Q: What does MACE-MPA-0 (machine-learned potential) give for CdAlSbS (R3m)?
A: The volume is 28 Å³ per atom.

Task: estimate the MACE-MPA-0+D3(BJ) (machine-learned potential) result for BeCd₂O₃ (Imm2).
Answer: volume 12 Å³ per atom

Task: estimate the DFT (PBEsol) result for MgLu₂RhO₆ (R3̄).
Answer: volume 11 Å³ per atom

Q: What does PET-OMat-S (machine-learned potential) give for LaMnCoGe₂ (I4̄m2)?
A: The volume is 18 Å³ per atom.

Q: What does DFT (r2SCAN) give for In₄AlP₃N₂ (Cm)?
A: The volume is 20 Å³ per atom.

Task: estimate the rVV10 result for MgPd2In (Fm-3m).
Answer: volume 17 Å³ per atom

Task: estimate the hybrid DFT (HSE06) result for CaAg₃Zn₂ (Cmmm).
Answer: volume 20 Å³ per atom

Task: estimate the DFT (PBEsol) result for InBNP (P3m1) (under 5 GPa).
Answer: volume 13 Å³ per atom

Task: estimate the MACE-MPA-0 (machine-learned potential) result for CuPSe (Pmn2₁).
Answer: volume 18 Å³ per atom

Q: What does BEEF-vdW give for SrCo2As2 (I4/mmm)?
A: The volume is 19 Å³ per atom.

Q: What does hybrid DFT (HSE06) give for CaZr₂Ir₂ (I4/mmm)?
A: The volume is 22 Å³ per atom.

In the lab, unstrained WIr (Pmma) shows a volume of 14.78 Å³/atom (diffraction).
Task: estimate the PET-OMat-S (machine-learned potential) result for B19 WIr (Pmma) (+1.5% (100) biaxial strain).
Answer: volume 15 Å³ per atom

Task: estimate the r2SCAN+rVV10 result for GaTeH (P1̄).
Answer: volume 25 Å³ per atom

Q: What does mBEEF give for V₂Ir₃In (P4/mmm)?
A: The volume is 14 Å³ per atom.

Measurements on MgMoO4 (C2/m) at ambient pressure find a volume of 13.23 Å³/atom (293 K, diffraction).
Task: estimate the hybrid DFT (HSE06) result for wolframite-type MgMoO₄ (P2/c) (under 4 GPa).
Answer: volume 11 Å³ per atom

Q: What does hybrid DFT (HSE06) give for Pb3MoO6 (R-3)?
A: The volume is 16 Å³ per atom.

Q: What does PET-OMat-S (machine-learned potential) give for Ba₂La₂NaAgS₆ (Amm2)?
A: The volume is 27 Å³ per atom.

Task: estimate the DFT (r2SCAN) result for Sn₃GeRuP₄ (P1).
Answer: volume 21 Å³ per atom

Task: estimate the hybrid DFT (HSE06) result for NiCuAl (Cmcm) (-2.4% (010) biaxial strain).
Answer: volume 12 Å³ per atom

Q: What does WC give for WRu₅ (P6̄2m)?
A: The volume is 14 Å³ per atom.

Q: What does hybrid DFT (HSE06) give for Mg₂InN (R3̄m)?
A: The volume is 17 Å³ per atom.

Task: estimate the DFT (r2SCAN) result for ordered AgGe₀.₅Si₀.₅Se₂ (Fmm2).
Answer: volume 25 Å³ per atom

When CrB2 (P6/mmm) is measured, the volume is 7.82 Å³/atom (diffraction).
Q: What does PET-OMat-S (machine-learned potential) give for CrB2 (P63/mmc)?
A: The volume is 8 Å³ per atom.

Q: What does DFT (PBEsol) give for HfMoGa (I4mm)?
A: The volume is 17 Å³ per atom.

Q: What does hybrid DFT (HSE06) give for In₃Al₂N₃P₂ (R3m)?
A: The volume is 17 Å³ per atom.

In the lab, Ti3Al (P63/mmc) shows a volume of 16.72 Å³/atom (300 K, diffraction).
Q: What does DFT (PBEsol) give for Ti3Al (Pmmn)?
A: The volume is 16 Å³ per atom.

When PdCu3 (P4/mmm) is measured, the volume is 12.50 Å³/atom (diffraction).
Task: estimate the DFT (PBEsol) result for PdCu₃ (P6₃/mmc).
Answer: volume 12 Å³ per atom

Q: What does rVV10 give for ZrVBr₆ (P3̄1m)?
A: The volume is 30 Å³ per atom.

Task: estimate the DFT (PBEsol) result for BaCuTe₂ (I4̄m2).
Answer: volume 29 Å³ per atom

Q: What does hybrid DFT (HSE06) give for ordered Mg₀.₅Zn₀.₅Sc (P4mm)?
A: The volume is 21 Å³ per atom.

Task: estimate the PET-OMAD-S (machine-learned potential) result for CaRu₂P₂ (I4/mmm).
Answer: volume 16 Å³ per atom

Task: estimate the r2SCAN+D3(BJ)-ATM result for ilmenite-type ZnTiO₃.
Answer: volume 10 Å³ per atom